At the PBEsol level, MnSi₂ [P4/mmm] (remark: without LO-TO splitting) shows a maximum zone-center phonon frequency (no LO-TO splitting) of 473 1/cm.
At the vdW-DF-C09 level, Nb₂FeS₆ [Cm] (+1.6% uniaxial deformation along [010]) (remark: doubtful) shows a hole effective mass mh* harmonically averaged over directions of 1.833 m₀.
At the PBEsol+DMFT level, Hf2RuPdP2 [P-4m2] shows a largest paramagnetic-state d-shell local moment at long times of 0.000 μ_B and an instantaneous d-shell moment (maximum over sites) of 1.437 μ_B.
According to rev-vdW-DF2, TeBr₃ [Cm] has a formation enthalpy of -0.56 eV/atom.
According to HSE06, layered hexagonal MoMgN₂ (sheared by +3% between the [11-20] and [0001] axes) has an average nearest-neighbour interatomic distance of 2.093 Å, a min. Mo–1NN distance of 2.089 Å and a maximum first-shell bond length around molybdenum of 2.115 Å.
At the r2SCAN level, Cr₂VHf₂N₅ [R3m] (remark: doubtful: the cells may differ in a second way, such as a distortion that only some of them made, so their differences needn't come from the stated change) shows a largest atomic spin magnetic moment of 2.316 μ_B.
According to r2SCAN, Sc₂Pr₂PbO₇ [I4/mmm] (pressurized to 2 GPa) has a net magnetization of 0.33 Bohr magnetons per atom.
According to r2SCAN, LaFeGe3 [I4mm] has an electronic DOS in a window of about ±0.2 eV centered on the Fermi energy of 0.483 states/eV per atom.
At the PBEsol level, AgGdOS [P4/nmm] shows a calculated density of 7.781 g/cm³, an average nearest-neighbour interatomic distance of 2.453 Å, a lattice constant a of 3.895 Å, a c-axis length of 8.810 Å and an average distance from the S site to its 4 nearest neighbors of 2.646 Å.
At the PBEsol level, Cu₂Pt₃Rh₂ [R3m] shows a calculated density of 15.93 g/cm³, an average nearest-neighbour interatomic distance of 2.611 Å, a lattice constant a of 2.700 Å, a c-axis length of 45.48 Å and an average distance from the Rh site to its 12 nearest neighbors of 2.694 Å.
According to r²SCAN+rVV10, Mg2Hg2SSe3 [R3m] has a formation enthalpy of -0.85 eV/atom.
According to PBEsol, Al₆CuRu₂ [C2/m] (C2/m site ordering) has a polycrystalline longitudinal sound velocity of 5.930 km s⁻¹, a shear sound speed (polycrystalline) of 2.901 km s⁻¹ and a ΘD (elastic) of 382.3 K.
At the PBEsol+D3 level, HgSr₂Ge [Pm-3m] (remark: doubtful: it includes the strain energy of another functional's geometry) shows a formation enthalpy of -0.59 eV/atom.
According to BLYP, Nb2Fe3Pt3 [Pmmm] has a net magnetization of 0.46 Bohr magnetons per atom.
At the CAM-B3LYP level, B-Ta₂O₅ shows a calculated bandgap energy of 7.84 eV. In experiments on Ta2O5 (phase not stated), the band gap is 4.0 eV (n-type).
According to PBEsol, BiZnSrSb [I4/mmm] has a G_VRH of 21.89 GPa, a Young's modulus (Voigt–Reuss–Hill average) of 55.53 GPa, an elastic constant C11 of 77.18 GPa, an elastic constant C12 of 44.18 GPa, an elastic constant C13 of 24.52 GPa and an elastic constant C33 of 44.07 GPa.
According to mBEEF, Fe₅Ta₄Ti [P4/mmm] ((001) in-plane biaxial strain of +2.4%, no out-of-plane cell relaxation) (remark: doubtful) has a net magnetization of 0.44 Bohr magnetons per atom.
At the PBEsol level, ZrO2 [Pca21] shows a volume per atom of 11.2 Å³ per atom. When ZrO2 (Pca21) is measured, the volume is 11.28 Å³/atom (diffraction).
At the HSE06 level, AuPF6 [F-43m] shows an electron band mass of 0.61 m₀.
According to rMS-RPBEl, Al₆CuAgPt₂ [P3m1] has an electronic DOS in a window of about ±0.2 eV centered on the Fermi energy of 0.201 states/eV per atom.
According to r2SCAN, Sc₂AsSe [Pmmn] has a bulk modulus B0 of 87 GPa.
At the PBEsol level, Cu₄Ti₃Co [P4mm] (remark: doubtful: two programs disagree under PBEsol) shows an extinction coefficient k at 193 nm of 1.987.
According to PBEsol, Cu₃CaSi₂ [P6₃/mmc] has an electronic DOS in a window of about ±0.4 eV centered on the Fermi energy of 0.338 states/eV per atom and a total energy with respect to the P6/mmm structure of -12.40 meV per atom.
According to r²SCAN+rVV10, FeI₃ [R-3] has a calculated bandgap energy of 0.54 eV.